Computed values

Task: estimate the r2SCAN result for phosphorus substituting for arsenic (9-fold site) in CaPd₆As₄ (P-6m2) (1 in every 12 substituted).
Answer: substitution energy E_sub -0.17 eV

Task: estimate the HSE06 result for Ta substituting for Mo in Ca2ScMoO6 (C2/m) (1 in 4) (remark: doubtful: it includes the strain energy of another functional's geometry).
Answer: substitution energy E_sub -4.18 eV

Task: estimate the r2SCAN result for a neutral molybdenum vacancy (site 1 of 2) in NbW₃Mo₂C₃ (P3m1) (36-atom host supercell).
Answer: avg. 1NN radial relaxation around the defect (+ outward, − inward) -0.010 Å and maximum host-atom displacement Δr_max 0.074 Å

Task: estimate the OFR2 result for indium substituting for aluminum in A15 Mo₃Al (Pm-3n) (25% In doping).
Answer: D(E) averaged from about 0.4 eV below to about 0.4 eV above EF 0.474 states/eV per atom

Q: What does AM05 give for a neutral magnesium-on-titanium antisite in MgTiZn₆ (P4/mmm) (32-atom supercell, referenced to the pure elements) (remark: doubtful: it includes the strain energy of another functional's geometry)?
A: The defect formation enthalpy ΔHf is 0.66 eV.

Q: What does r2SCAN give for mercury substituting for zinc in Y₄CuZn₂Ga (R-3m) (1 in every 8 substituted)?
A: The substitution energy E_sub is -0.33 eV.

Q: What does HSE06 give for a (1 1 0)-oriented surface of Mo₄Rh₅Zn (P4/mmm) (film thickness 5.8 Å)?
A: The workfunction is 4.53 eV.

Q: What does PBEsol give for the (010) surface of TaNbO5 (P21/m) (5.7 Å film)?
A: The calculated electronic band gap is 2.26 eV.

Task: estimate the r2SCAN result for a neutral selenium vacancy (site 2 of 3) in Pb₄Sn₂S₃Se₃ (Pmm2) (24-atom host supercell).
Answer: avg. 1NN radial relaxation around the defect (+ outward, − inward) -0.147 Å and maximum host-atom displacement Δr_max 0.380 Å

Q: What does LAK give for lead substituting for indium in ordered In₀.₂₅Al₀.₇₅P (P-4m2) (1 in every 4 substituted) (remark: doubtful: it includes the strain energy of another functional's geometry)?
A: The substitution energy E_sub is 2.14 eV.

Q: What does r2SCAN+rVV10 give for titanium substituting for scandium in ScAg₂CoF₇ (Imma) (1 in every 4 substituted) (remark: not the ground state; doubtful)?
A: The calculated E_gap (HOMO-LUMO) is 0.040 eV.

Task: estimate the r2SCAN result for ordered CdS₀.₄Se₀.₆ (Imm2).
Answer: V/N 27.5 Å³ per atom

Q: What does r2SCAN give for neutral hydrogen at an interstitial site in CaAu₂Ge₂ (I4/mmm) (25-atom host supercell)?
A: The maximum host-atom displacement Δr_max is 0.599 Å.

In the lab, Ba2LaRuO6 (P-1) shows an ordered moment of 1.96 μB (powder, for Ru, neutron diffraction).
Q: What does HSE12 give for Ba₂LaRuO₆ (R-3) (remark: not the ground state)?
A: The calculated largest Eg near the Fermi energy is 2.882 eV, the calculated E_gap (HOMO-LUMO) is 2.882 eV and the highest spin moment of any atom is 1.954 μ_B.

Q: What does r2SCAN give for Ni₄Cu₅ (I4/mmm)?
A: The unit-cell parameter a is 7.473 Å and the c lattice constant is 3.542 Å.

Task: estimate the LDA result for a (1 0 0)-oriented surface of WSi₂C₃ (I-4m2) (film thickness 6.2 Å).
Answer: workfunction 5.27 eV

Task: estimate the PBEsol result for a (100)-oriented film of La₂Pd₂Sn (slab thickness of about 12 Å, indexed in the ordered cell, La atoms nearest the surface replaced with Lu).
Answer: mean nearest-neighbor separation 2.852 Å, geometric thickness (center to center of the outermost atoms) 9.646 Å and distance from a substituted site to the nearest host atom in the film 2.747 Å

Q: What does HSE06 give for Cu4Hg2Sn2Te7I (P1) (close pair) (remark: doubtful: it includes the strain energy of another functional's geometry)?
A: The pair binding energy (negative = bound) is -0.324 eV.

Q: What does HISS give for the (101) surface of VMo4Ir5 (P4/mmm) (10.8 Å film)?
A: The D(E) averaged from about 0.2 eV below to about 0.2 eV above EF is 0.568 states/eV per atom.

Task: estimate the rMS-RPBEl result for the (010) surface of Ga3Al2NP4 (Cm) (5.6 Å film) (remark: doubtful: it includes the strain energy of another functional's geometry).
Answer: surface energy γ 0.78 J/m2

Task: estimate the HSE06 result for a (1 1 0)-oriented surface of CoPtNi₃ (I4mm) (film thickness 5.5 Å).
Answer: D(E) averaged from about 0.2 eV below to about 0.2 eV above EF 0.282 states/eV per atom, near-EF spin polarization -13.93 % and highest spin moment of any atom 2.340 μ_B

Q: What does r2SCAN give for Ti₃Ir₃SiGe₂ (P-62m)?
A: The D_calc is 11.05 g cm⁻³, the mean nearest-neighbor separation is 2.538 Å, the unit-cell parameter a is 6.407 Å, the c lattice constant is 3.778 Å, the avg. distance from Ge to its 9 NNs is 2.616 Å and the avg. distance from Si to its 9 NNs is 2.538 Å.

Q: What does PBEsol give for a neutral zinc-on-gold antisite in Ni₂AuZn (P4/mmm) (32-atom host supercell)?
A: The D(E) averaged from about 0.4 eV below to about 0.4 eV above EF is 1.040 states/eV per atom, the near-EF spin polarization is -15.44 %, the total spin moment per cell is 2.301 μ_B and the highest spin moment of any atom is 0.163 μ_B.

Q: What does PBEsol give for SiGe (P21/m)?
A: The unit-cell parameter a is 6.786 Å, the cell parameter along the b axis is 3.922 Å and the c lattice constant is 9.602 Å.